Formula	Symmetry	System	Functional	Result	experiment
Mo2NiAl3	R-3m	-	r²SCAN	crystal density 6.681 g/cc; average nearest-neighbour interatomic distance 2.495 Å; cell length a 5.019 Å; unit cell dimension c 11.33 Å; average distance from the Mo site to its 16 nearest neighbors 2.899 Å	-
Pb4CoCuAg2N2	I4/mmm	-	r²SCAN	crystal density 9.847 g/cc; average nearest-neighbour interatomic distance 2.404 Å	-
Ge2Sc2Te7	C2/m	-	r²SCAN	crystal density 4.866 g/cc; average nearest-neighbour interatomic distance 2.669 Å; cell length a 9.707 Å; cell length b 12.00 Å; unit cell dimension c 6.758 Å; conventional unit-cell parameter β 102.0 deg	-
lanthanum oxysulfide (La2O2S)	Pnnm	-	r²SCAN	crystal density 5.707 g/cc; average nearest-neighbour interatomic distance 2.514 Å; cell length a 3.983 Å; cell length b 12.58 Å; unit cell dimension c 3.972 Å; average distance from the La site to its 4 nearest neighbors 2.356 Å	La2O2S (P-3m1): density = 5.77 g/cm³
γ′-Fe3NPt	-	-	r²SCAN	crystal density 10.99 g/cc; average nearest-neighbour interatomic distance 2.083 Å; cell length a 3.847 Å; average distance from the Fe site to its 2 nearest neighbors 1.923 Å	a = 3.857 Å (perovskite-like, M on 1a corner site)
CuYZn4	R3m	-	r²SCAN	crystal density 7.067 g/cc; average nearest-neighbour interatomic distance 2.705 Å; cell length a 5.179 Å; unit cell dimension c 12.56 Å; average distance from the Cu site to its 6 nearest neighbors 2.573 Å	-
BiSb5WO12	P1	-	r²SCAN	crystal density 6.442 g/cc; average nearest-neighbour interatomic distance 1.962 Å; cell length a 6.832 Å; cell length b 6.967 Å; unit cell dimension c 6.980 Å; average distance from Bi to its 7 nearest neighbors 2.562 Å	-
BiS6Sb3	Cm	-	rVV10	crystal density 4.813 g/cc; average nearest-neighbour interatomic distance 2.663 Å; cell length a 20.12 Å; cell length b 3.975 Å; unit cell dimension c 7.055 Å; conventional unit-cell parameter β 110.4 deg	-
A15 AuV3	-	+1.6% biaxial strain in the (110) plane	r²SCAN	crystal density 10.08 g/cc; average nearest-neighbour interatomic distance 2.488 Å; min. V–1NN distance 2.398 Å; first-shell V bond distance (max.) 3.016 Å; lattice strain Δd/d_0 of the (110) planes -1.557 %	-
BaPtSi3	I4mm	-	r²SCAN	crystal density 7.016 g/cc; average nearest-neighbour interatomic distance 2.651 Å; cell length a 4.422 Å; unit cell dimension c 10.09 Å; average distance from the Si site to its first coordination shell 2.562 Å	a = 4.409 Å (X-ray powder diffraction)
AuBCa2	R3m	-	r²SCAN	crystal density 4.697 g/cc; average nearest-neighbour interatomic distance 2.629 Å; cell length a 3.978 Å; unit cell dimension c 22.28 Å; average distance from the Au site to its 3 nearest neighbors 2.297 Å	-
L12 FePd3	Pm-3m	+3% biaxial strain in the (110) plane	r²SCAN	crystal density 10.43 g/cc; average nearest-neighbour interatomic distance 2.672 Å; min. Pd–1NN distance 2.672 Å; first-shell Pd bond distance (max.) 2.811 Å; lattice strain Δd/d_0 of the (110) planes -2.134 %	-
HSY	P63/mmc	-	r²SCAN	crystal density 4.451 g/cc; average nearest-neighbour interatomic distance 2.400 Å; cell length a 3.761 Å; unit cell dimension c 7.429 Å; average distance from the S site to its 12 nearest neighbors 2.857 Å	-
Ge3IrLa	I4mm	-	PBEsol	crystal density 9.321 g/cc; average nearest-neighbour interatomic distance 2.580 Å; cell length a 4.414 Å; unit cell dimension c 10.04 Å; average distance from the Ge site to its first coordination shell 2.605 Å	a = 4.434 Å (single crystal, 300 K, single-crystal X-ray diffraction)
Cu5Zr	P6/mmm	-	r²SCAN	crystal density 8.316 g/cc; average nearest-neighbour interatomic distance 2.488 Å; cell length a 4.816 Å; unit cell dimension c 4.066 Å; average distance from the Zr site to its 6 nearest neighbors 2.780 Å	-
SrZn3Ag2	P6/mmm	-	r²SCAN	crystal density 7.063 g/cc; average nearest-neighbour interatomic distance 2.815 Å; cell length a 5.510 Å; unit cell dimension c 4.466 Å; average distance from the Zn site to its 8 nearest neighbors 2.748 Å	-